{"compound": "cubic W", "space_group": "#229", "system": "Br interstitial, Br dissolved from Br2 gas into its most stable position, adjacent to 5 W, with off-site displacement of host W", "method": "DFT-r2SCAN", "remark": "not checked against measurements; the small cell strains the interstitial, raising its energy", "E_sol (no ZPE) [eV]": 11.46, "ZPE-corrected solution energy [eV]": 11.51}
{"compound": "amorphous Al2O3 surface bearing 7.2 OH groups per nm²", "system": "MoO2Cl2 adsorbed on a full inhibitor layer of trichloro(propyl)silane (bound by Si(nPr)Cl3 + H* → SiC3H7Cl2* + HCl; 2.7 per nm²), less one molecule per cell,, A = 1.11 nm² per cell", "method": "optB88-vdW//r²SCAN+rVV10", "remark": "not checked against measurements; one patch of a glass that a learned potential made; the slab has a lower form", "molecular adsorption energy (negative if bound) [eV]": -1.11}
{"compound": "the gas-phase dissociative electron attachment e⁻ + ZrCp(NH2)2 → ZrCp(NH2) + NH2⁻", "method": "PBE0-D3(BJ)//ωB97X-D3(BJ)", "remark": "not checked against measurements", "thermochemical threshold at 0 K [eV]": 3.66}
{"compound": "gas-phase reaction SeH(CF3) → Se + CHF3", "method": "transition-state theory on PBE0-D3(BJ)//ωB97M-V", "remark": "not checked against measurements; the products need a change of spin", "lg(k∞/s⁻¹) at T = 200 °C": -15.8, "lg(k∞/s⁻¹) at T = 300 °C": -10.8, "lg(k∞/s⁻¹) at T = 400 °C": -7.2}
{"compound": "a single Ru adatom on Ta(110) with Cu in a quarter of its top layer", "method": "r²SCAN+rVV10", "remark": "not checked against measurements; the added element's arrangement is assumed", "lowest hopping diffusion barrier [eV]": 1.094, "adatom–surface atom exchange barrier, Eex [eV]": 0.593}
{"compound": "the gas-phase dissociation GeH3(NMe2) → GeH3 + NMe2", "method": "r²SCAN-D4//ωB97X-D3(BJ)", "remark": "not checked against measurements", "ΔE_diss(0 K) [eV]": 2.72}
{"compound": "β-NbPd3", "system": "r2SCAN-optimized geometry with lattice parameters c < a < b", "method": "DFT-r2SCAN", "average Fermi velocity [×10⁵ m/s]": 4.04}
{"compound": "dissociative electron attachment to gas-phase HfI4 yielding HfI3⁻ + I", "method": "ωB97M-V//ωB97X-D3(BJ)", "remark": "not checked against measurements; a ground state's spin is unsure; spin-contaminated", "thermochemical threshold at 0 K [eV]": 2.06}
{"compound": "low-density non-crystalline InGaZnO4 (mass density 5.53 g/cm³)", "system": "O atom (bonded to 2 Ga and 1 Zn; 3.79 Å from the defect) at interstitial H (charge +1; as a hydroxyl; nearest metals Zn at 2.5 Å, Ga at 2.5 Å, Zn at 2.5 Å, Ga at 2.7 Å and Zn at 3.0 Å)", "method": "LAK on r²SCAN geometries", "remark": "such values missed their lab check; a learned potential made the glass", "¹⁷O quadrupole coupling C_Q (eQV_zz/h) [MHz]": 4.29}
{"compound": "GeH(GeH3)2–OH + HCl reaction in water (Ge–O cleavage, cluster model of Ge)", "system": "associative alternative to the most favorable pathway found, 1 M etchant as a preformed complex, 3 added explicit waters", "method": "r²SCAN-D4/SMD//B3LYP-D4", "remark": "this method missed its lab check; rough, as a constrained structure stands in for a saddle", "ΔG‡ at 25 °C (maximum rise in G from the reactants or any prior minimum) [kJ mol⁻¹]": 40.7}
{"compound": "(101) surface of α-cristobalite SiO2 with a single-silanol density of 4.9 nm⁻²", "system": "C atom (in C4H11HfO3; bonded to 3 H and C; one of 2 alike) of the adsorbed product of the step O-Hf(OEt)3* + H2O → O-Hf(OH)(OEt)2* + EtOH (earlier: Hf(OEt)4 monomer binds at O-H and loses OEt as EtOH), θ = 0.61 nm⁻²", "method": "r²SCAN on r²SCAN+rVV10 geometries", "remark": "the product may have lower forms", "C Bader charge (ground state) [e]": 0.04, "final-state Bader charge of C, including the core-hole charge [e]": -1.11, "number of electrons gained by the adsorbate on core-hole formation from Bader analysis, which overestimates the charge transfer": 0.05}
{"compound": "cubic indium aluminum arsenide In3AlAs4", "space_group": "#215", "system": "Sb substitutional on In, alloy with ordered site occupancies", "method": "r²SCAN+rVV10", "closest antimony–arsenic distance, charge state 0 [Å]": 2.77, "Sb displacement from the ideal lattice site, charge state 0 [Å]": 0.01}
{"compound": "hexagonal La2O3", "space_group": "#164", "system": "Ti substitutional on La", "method": "r²SCAN with HSE06 band edges", "remark": "a charge may not be stable; a further charge may be stable; this method missed its lab check", "lowest stable charge state q [e]": -5}
{"compound": "amorphous HfO2 surface bearing 6.7 OH groups per nm²", "system": "HfCl4 adsorbed on a full inhibitor layer of aniline (bound by aniline + OH* → C6H6N* + H2O; 4.2 per nm²), less one molecule per cell,, A = 1.19 nm² per cell", "method": "rev-vdW-DF2//r²SCAN+rVV10", "remark": "not checked against measurements; it binds more strongly between the inhibitors; one patch of a glass that a learned potential made", "molecular adsorption energy (negative if bound) [eV]": -0.57}
{"compound": "reaction Ni(CH2CHCH2)(Cp)* + H* → Ni(CH2CHCH2)* + CpH* on Ni/Si-terminated NiSi(010) (axes b < a < c)", "method": "rev-vdW-DF2", "remark": "this method puts whole depositions too far uphill", "reaction energy for separately adsorbed reactants and products [eV]": -2.34}
{"compound": "cubic Ru-Al compound RuAl", "space_group": "#221", "system": "Fe diffusion via vacancies, occupying the Ru lattice site, associated with a missing Ru atom", "method": "DFT-r2SCAN", "Bader atomic charge of iron in the transition-state configuration [e]": -0.14, "μ(Fe) at the transition state [μB]": 2.79, "V_rel (saddle point) [Å^3]": 2.9, "closest Fe-Al contact in the saddle-point configuration [Å]": 2.64, "closest Fe-Ru contact in the saddle-point configuration [Å]": 2.74}
{"compound": "AbbA CbA structure of the antiparallel (AP) bilayer with HfS2 above GaS", "system": "stacking notation starts at the bottom, capitals mark anions, common in-plane lattice imposed on the layers", "method": "DFT (LDA)", "remark": "not checked against measurements", "ΔE_stack w.r.t. AbbA BaC [meV per unit cell]": -20.59, "van der Waals gap (distance between facing atomic planes) [Å]": 2.846, "ΔV (top vacuum − bottom vacuum) [mV]": -60.0, "ω_shear (rigid layers) [cm^-1]": 19.3, "rigid-layer LBM frequency [cm^-1]": 33.2}
{"compound": "MgAl2O4 in non-crystalline form", "system": "reaction Mg-O + H2O → Mg-OH + H-O of one molecule with one Mg-O bond, at one 2.05 Å bond picked as typical, with the attacked Mg bonded to 5 O, and the leaving O to 3 Al and 1 Mg at angles of 96°, 111° and 114° to the bond, in the product", "method": "r²SCAN+rVV10", "remark": "a learned potential made the glass; other bonds change too; the attacked bond doesn't fully break", "attacked-Mg Bader charge [e]": 1.69, "Bader charge q(O) of the leaving atom [e]": -1.53, "q_Bader(O of the molecule) [e]": -1.48, "Bader charge of the transferred hydrogen [e]": 0.63}
{"compound": "w-AlN", "system": "Mg–H complex (Mg_Al–H_i), ground-state configuration in each charge state", "method": "DD-r²SCAN", "remark": "not checked against measurements", "lowest eigenvalue of the elastic dipole tensor in charge state 0 (positive for lattice expansion) [eV]": 6.9, "median of the three elastic dipole tensor eigenvalues for the defect with charge 0 (positive when the crystal tends to expand) [eV]": 9.4, "highest principal component of the elastic dipole tensor, P_max (charge state 0, positive for expansion of the host) [eV]": 11.1}
{"compound": "the gas-phase ligand exchange WF6 + Zn(C2H5)2 → W(C2H5)F5 + Zn(C2H5)F", "method": "PBE0-D3(BJ)//ωB97X-D3(BJ)", "remark": "not checked against measurements", "Δ‡H at 298 K (singlet PES, referenced to separated reactants) [kJ mol⁻¹]": 59.6}
{"compound": "hexagonal lutetium copper silicide LuCuSi", "space_group": "#194", "method": "DFT-r2SCAN", "unit-cell parameter a [Å]": 4.061, "c [Å]": 7.292, "experiment": "a = 4.13, c = 7.04 Å (diffraction)"}
{"compound": "amorphous gallium-zinc oxide (5:1 Ga:Zn)", "system": "Ga atom (bonded to 4 O; 2.34 Å from the defect) at interstitial H (charge +1; as a hydroxyl; nearest metals Ga at 2.3 Å, Ga at 2.4 Å, Zn at 2.4 Å, Ga at 2.7 Å and Ga at 2.8 Å)", "method": "HSE06 on r²SCAN geometries", "remark": "such values missed their lab check; a learned potential made the glass", "C_Q (e²qQ/h) of ⁷¹Ga [MHz]": -14.3}
{"compound": "amorphous In-Ga-Zn oxide (In:Ga:Zn = 1:2:1)", "system": "O atom (bonded to 2 In and 1 Zn; 2.55 Å from the defect) at interstitial H (charge -1; as a hydroxyl; nearest metals Zn at 2.5 Å, Zn at 2.5 Å, Zn at 2.5 Å, Ga at 3.2 Å and Ga at 3.2 Å)", "method": "DFT-r2SCAN", "remark": "not checked against measurements; a learned potential made the glass; metals trap two of the electrons, and in HSE06 such forms are almost never as stable as charge +1; includes a lasting rearrangement of the glass; without the cell's charged background, about 0.2 eV higher per unit of positive charge; with the core hole its sign may differ", "initial-state O 1s core-level binding energy shift relative to the O average in the defect-free film [eV]": -0.03, "O 1s binding energy shift without final-state effects, relative to the same atom in the absence of the defect [eV]": 0.02}
{"compound": "formation of the CO⁺/RuH⁻ ion pair in electron collisions with free RuH(CO) molecules", "method": "CCSD(T)//ωB97X-D3(BJ)", "remark": "not checked against measurements", "thermochemical threshold at 0 K [eV]": 15.43}